Simulation summary

When a sheet of W2S3Se is calculated with rSCAN (remark: doubtful), the electron affinity is 4.16 eV.
When Fe5Co (space group P-3m1) is calculated with GGA-PBE, the volume is 11.0 Å³/atom.
We ran GGA-PBEsol on AsGa2P (space group Pmn2_1, orthorhombic) (-1% biaxial strain in the (001) plane) (remark: without LO-TO splitting) and found that its highest zone-center phonon is 370 cm-1.
When CuMnSb (space group I-4m2) (+1% uniaxial strain along [110]) is calculated with GGA-PBEsol, the computed band gap is 0.00 eV. Experimentally, unstrained CuMnSb (F-43m) has a band gap of 0 eV (a metal, no gap).
When Ca2FeNiO5 (space group Ima2) is calculated with PBE+U, the volume is 12.4 Å³/atom.
When ClCsFRb (space group P4mm, tetragonal) is calculated with vdW-DF-cx, the elastic constant C33 is 26.47 GPa, the elastic constant C44 is 3.99 GPa, the Poisson's ratio (Hill average) is 0.313, the longitudinal speed of sound in a polycrystal is 2.810 km/s, the transverse speed of sound in a polycrystal is 1.467 km/s and the elastic Debye temperature is 151.4 K.
We ran CHGNet 0.3.0 (machine-learned potential) on Cd2HgMg2Te6Zn (space group C2, monoclinic) (-1% biaxial strain in the (100) plane) and found that its energy relative to the unstrained cell is 0.348 meV/atom and its mean in-plane stress, positive in tension is -0.155 GPa.
We ran PET-OMAD-S (machine-learned potential) on HgNa4Tl3 (space group P-4m2, tetragonal) and found that its formation energy is -0.16 eV/atom.